Computed values

When EuPt3In (R-3m) is calculated with PBE, the mean atomic volume is 20 Å³/atom. We ran r2SCAN on NaPN2 (R-3m) and found that its mean atomic volume is 9 Å³/atom. Experimentally, NaPN2 (I-42d) has a volume of 10.78 Å³/atom (diffraction).